DFT results

Compound	Symmetry	System	Theory	Remark	Result	observed
Mg2AlBiO6	R3	-	r²SCAN+rVV10	-	theoretical widest band gap in the vicinity of the Fermi level 3.657 eV; theoretical ε(lowest unoccupied) − ε(highest occupied) 2.159 eV	-
NaAuI4O12	P1	zirconium on the iodine site (site 2 of 4), 1-in-8 replacement	HSE06 hybrid DFT	-	theoretical widest band gap in the vicinity of the Fermi level 1.803 eV; theoretical ε(lowest unoccupied) − ε(highest occupied) 1.803 eV; cell spin magnetic moment 1 Bohr magnetons; maximum local spin moment 0.305 Bohr magnetons	undoped NaAuI4O12 (P1): band gap 2.6 eV
W2Mo3Se10	-	sheet	HSE06 hybrid DFT	-	theoretical widest band gap in the vicinity of the Fermi level 1.976 eV; theoretical ε(lowest unoccupied) − ε(highest occupied) 1.976 eV	-
Sc2GeSe4	I41/amd	Bi substituting for Ge, 1 in 4	DFT (PBEsol)	-	theoretical widest band gap in the vicinity of the Fermi level 0.508 eV; theoretical ε(lowest unoccupied) − ε(highest occupied) 0.000 eV	-
In2Sb2S3Te3	R3m	zinc on the indium site (next to 6 S), 25% Zn-doped	TASK	doubtful: the k-mesh, or the interpolation on it, may be too coarse	theoretical widest band gap in the vicinity of the Fermi level 0.507 eV	-
Y2GeCl2	-	sheet	r2SCAN meta-GGA	-	theoretical widest band gap in the vicinity of the Fermi level 0.397 eV; theoretical ε(lowest unoccupied) − ε(highest occupied) 0.397 eV	-
copper sulphate	-	2D form	HSEsol	doubtful	theoretical widest band gap in the vicinity of the Fermi level 3.368 eV	-
La2CuSbS5	Ima2	bismuth on the antimony site, 1-in-4 replacement	PBEsol+D3(BJ)	-	theoretical widest band gap in the vicinity of the Fermi level 1.398 eV; theoretical ε(lowest unoccupied) − ε(highest occupied) 1.398 eV	undoped La2CuSbS5 (Ima2): band gap 2.06 eV
Cu2InGaO4	Imm2	sulfur on the oxygen site (site 4 of 4), 1-in-16 replacement	HSE06 hybrid DFT	-	theoretical widest band gap in the vicinity of the Fermi level 1.888 eV; theoretical ε(lowest unoccupied) − ε(highest occupied) 1.888 eV	-
CsLaTe2	P63/mmc	neutral Te interstitial, 32-atom cell	MGGAC	-	theoretical widest band gap in the vicinity of the Fermi level 1.990 eV; theoretical ε(lowest unoccupied) − ε(highest occupied) 1.990 eV	-
Mg25Sn2Te27	R3m	dopants far apart	MS0	-	theoretical widest band gap in the vicinity of the Fermi level 1.573 eV; theoretical ε(lowest unoccupied) − ε(highest occupied) 1.573 eV	-
MgCdIn4O8	R3m	-	M06	-	theoretical widest band gap in the vicinity of the Fermi level 2.591 eV; theoretical ε(lowest unoccupied) − ε(highest occupied) 2.591 eV	-
NaSr4B3N6	Im-3m	-	DD-PBE0	-	theoretical widest band gap in the vicinity of the Fermi level 3.898 eV; theoretical ε(lowest unoccupied) − ε(highest occupied) 3.898 eV	-
NaAgF2	P6_3/mmc	-	GW (G0W0 from HSE06)	-	theoretical widest band gap in the vicinity of the Fermi level 5.018 eV; theoretical ε(lowest unoccupied) − ε(highest occupied) 5.018 eV	-
ordered Ga0.8Al0.2N	Imm2	carbon on the nitrogen site (next to 4 Ga), 1-in-25 replacement	r2SCAN meta-GGA	-	theoretical widest band gap in the vicinity of the Fermi level 2.342 eV; theoretical ε(lowest unoccupied) − ε(highest occupied) 0.000 eV	Ga0.8Al0.2N (alloy, P63mc): optical gap 3.88 eV (film, n-type, on sapphire, from transmission cut-off near 320 nm, nominal composition, optical transmission)
Na4BaAs2	R-3m	neutral barium-on-sodium antisite (11-fold site), 28-site supercell	HSE06 hybrid DFT	-	theoretical widest band gap in the vicinity of the Fermi level 1.210 eV; theoretical ε(lowest unoccupied) − ε(highest occupied) 0.000 eV	-
karrooite (magnesium dititanate)	Cmcm	-	PBEsol+U	-	theoretical widest band gap in the vicinity of the Fermi level 3.235 eV; theoretical ε(lowest unoccupied) − ε(highest occupied) 3.235 eV	band gap 3.4 eV (pseudobrookite)
Bi2OS2	-	2D form	HSE06 hybrid DFT	-	theoretical widest band gap in the vicinity of the Fermi level 2.785 eV; theoretical ε(lowest unoccupied) − ε(highest occupied) 2.785 eV	-
InSb5Te9	P3m1	neutral tellurium vacancy (site 3 of 9), 45-site supercell	HSE06 hybrid DFT	-	theoretical widest band gap in the vicinity of the Fermi level 0.428 eV; theoretical ε(lowest unoccupied) − ε(highest occupied) 0.428 eV	-
Hf2MoO6	C2/m	-	HSE06 hybrid DFT	doubtful: the cell's symmetry or starting geometry may have kept it from a lower structure	theoretical widest band gap in the vicinity of the Fermi level 1.060 eV	-
In5Ga2Sb7	I-4m2	Si substituting for Sb (site 3 of 4), 1 in 14	HSE06 hybrid DFT	-	theoretical widest band gap in the vicinity of the Fermi level 0.254 eV; theoretical ε(lowest unoccupied) − ε(highest occupied) 0.000 eV	-
LiH2N	-	neutral Li vacancy in a sheet, 48-atom cell	DFT-LDA	doubtful: the moment doesn't fit the electron count, so bands are partly filled on this k-mesh	theoretical widest band gap in the vicinity of the Fermi level 2.893 eV; theoretical ε(lowest unoccupied) − ε(highest occupied) 0.000 eV	-
KBi2NbO6	C2/c	Ba substituting for K, 1 in 4	OFR2	-	theoretical widest band gap in the vicinity of the Fermi level 1.944 eV; theoretical ε(lowest unoccupied) − ε(highest occupied) 0.000 eV	-
MgZn6O7	Cm	neutral oxygen vacancy (site 7 of 7), 28-site supercell	r²SCAN+D3(BJ)-ATM	-	theoretical widest band gap in the vicinity of the Fermi level 1.986 eV; theoretical ε(lowest unoccupied) − ε(highest occupied) 1.986 eV	-